Simulation summary

crystal; symmetry; case; method; remark; result; measured
SrMg3SiN4; I41/a; -; BEEF-vdW; -; formation energy from the elements -0.96 eV/atom; -
orthorhombic alpha-CuSCN; -; -; rev-vdW-DF2; -; V/N 16.2 A^3/atom; volume 16.53 Å³/atom (diffraction)
lead manganese oxide (Pb₂MnO₄); P4̄2₁c, No. 114; -; rev-vdW-DF2; in its own antiferromagnetic order; net magnetic moment μ 0.00 Bohr magnetons per atom; -
B2 HfRu; Pm-3m; -; LAK; -; net magnetic moment μ 0.00 Bohr magnetons per atom; -
rhombohedral Bi; -; -; vdW-DF-cx; -; "lattice parameter a 4.541 Å; length of lattice vector c 11.607 Å"; a = 4.537, c = 11.838 Å (As type, hexagonal axes, X-ray diffraction)
vacancy-ordered double perovskite Rb2TeBr6; Fm-3m; -; DFT-HSE06; -; V/N 36.8 A^3/atom; -
barium manganese oxide (BaMnO₃); P6₃mc, No. 186; -; revPBE; -; high-frequency dielectric constant ε∞ 5.45; -
cubic TiBaO₃; -; -; rVV10; -; "elastic stiffness c33 288 GPa; elastic stiffness c44 121 GPa; elastic stiffness c66 121 GPa"; C44 108 GPa (cubic, single crystal, paraelectric phase)
rock-salt LiBr; Fm3̄m, No. 225; -; DFT (LDA); -; static dielectric constant ε0 11.6; static permittivity 13.2 (single crystal, 293 K, at 1 kHz)
nickel tantalum oxide (NiTa₂O₆); P4₂/mnm, No. 136; at the r2SCAN+U geometry; PBEsol+DMFT at 600 K, paramagnetic; -; calculated VBM–CBM gap 3.50 eV; -
Cu2ZnSnS4; I-4; -; r2SCAN+D3; -; "lattice parameter a 5.383 Å; length of lattice vector c 10.763 Å"; a = 5.425, c = 10.867 Å (powder X-ray diffraction)
BiMn2O5; Pbam; -; DFT-r2SCAN; -; V/N 11.6 A^3/atom; volume 11.59 Å³/atom (diffraction)
Rh-Ti-Sn compound Rh₂TiSn; I4/mmm, No. 139; -; DFT-HSE06; -; V/N 15.3 A^3/atom; -
RbTiO₅P; Pna2₁, No. 33; -; BLYP; -; "lattice parameter a 13.263 Å; b 6.653 Å; length of lattice vector c 10.756 Å"; a = 12.995, b = 6.518, c = 10.582 Å (diffraction, on the paper's own axes)
chalcopyrite ZnGeP₂; I4̄2d, No. 122; -; AM05, under hydrostatic pressure; -; bulk modulus 81 GPa; bulk modulus 79 GPa (energy-dispersive x-ray diffraction in a diamond anvil cell)
Tl₂TeI₆; P2₁/c, No. 14; -; r2SCAN+D3; -; V/N 40.7 A^3/atom; volume 40.12 Å³/atom (diffraction)
Al₂Ca₃Si₃O₁₂; Ia3̄d, No. 230; -; PBE0; -; "isotropic shear modulus 107 GPa; E_iso 265 GPa; effective isotropic Poisson ratio 0.237; elastic stiffness c11 319 GPa; elastic stiffness c12 92.6 GPa; elastic stiffness c13 92.6 GPa"; shear modulus 104 GPa (garnet, 298 K), Poisson's ratio 0.24 (grossular, isotropic mean value for mineral), C11 321.7 GPa (grossular, garnet, single crystal, 298 K, 99 mol% grossular), C12 91 GPa (295 K, Brillouin scattering)
AlB2-type ErSi₂; -; -; RPBE; -; "lattice parameter a 4.125 Å; length of lattice vector c 3.916 Å"; a = 3.799, c = 4.09 Å (hexagonal, AlB2 type, Si-deficient, also given as ErSi1.7)
potassium niobium oxide (KNb₃O₈); Cmcm, No. 63; -; r2SCAN0; -; "lattice parameter a 3.775 Å; b 21.267 Å; length of lattice vector c 8.899 Å"; a = 3.799, b = 21.16, c = 8.903 Å (diffraction, on the paper's own axes)
rubidium antimonide (RbSb); P2₁2₁2₁, No. 19; -; revPBE+D3; -; formation energy from the elements -0.36 eV/atom; formation enthalpy -100 kJ/mol (298.15 K, National Bureau of Standards selected value)
θ-Fe4Al13; C2/m; -; DFT (LDA); -; net magnetic moment μ 0.00 Bohr magnetons per atom; -
mercury chloride (HgCl₂); Pnma, No. 62; -; vdW-DF-cx; -; "lattice parameter a 12.647 Å; b 5.983 Å; length of lattice vector c 4.283 Å"; a = 12.735, b = 5.963, c = 4.325 Å (diffraction, on the paper's own axes)
potassium tantalum oxide (KTaO₃); Pm3̄m, No. 221; -; HSE06+D3; -; calculated minimum direct band gap 4.28 eV; smallest direct gap 4.15 eV (295 K, spectroscopic ellipsometry)
MnP-type IrSi; Pnma, No. 62; -; RPBE; -; calculated VBM–CBM gap 0.00 eV; -
BaSrTi2O6; Fm-3m; -; optB86b-vdW; -; V/N 12.4 A^3/atom; -
chromium boride (Cr₃B₄); Immm, No. 71; -; SCAN; in its own antiferromagnetic order; net magnetic moment μ 0.00 Bohr magnetons per atom; -
calomel (HgCl); -; -; r2SCAN+rVV10; -; atomisation energy per atom 1.77 eV/atom; cohesive energy 631.21 kJ/mol for Hg2Cl2 (enthalpy of atomisation at 298.15 K)
cubic perovskite CoRbF₃; -; -; DFT (LDA); -; spin contribution to the Co magnetic moment 2.39 μ_B; CoRbF3 (phase not stated): ordered moment 3 μB (for Co, 4.2 K)
orthoferrite FeYbO₃; Pnma, No. 62; -; DFT-r2SCAN; in its own antiferromagnetic order; net magnetic moment μ 0.00 Bohr magnetons per atom; saturation moment per atom 0.009 μB (orthoferrite, in a saturating field, weak ferromagnetic moment of canted antiferromagnet)
marcasite-type RuSb2; Pnnm; -; DFT-PBE; -; formation energy from the elements -0.22 eV/atom; formation enthalpy -50.39 kJ/mol (powder, high-temperature direct synthesis calorimetry)
CsSCN; Pnma; -; revTPSS; from a calculation that gave no moduli; "elastic stiffness c11 15.4 GPa; elastic stiffness c12 2.9 GPa; elastic stiffness c13 9.3 GPa; elastic stiffness c33 19.1 GPa; elastic stiffness c44 0.3 GPa; elastic stiffness c66 1.7 GPa"; -
scheelite-type CaMoO4; I41/a; -; r2SCAN+rVV10; -; formation energy from the elements -2.79 eV/atom; formation enthalpy -1546 kJ/mol (298 K, Kubaschewski's thermochemical tables)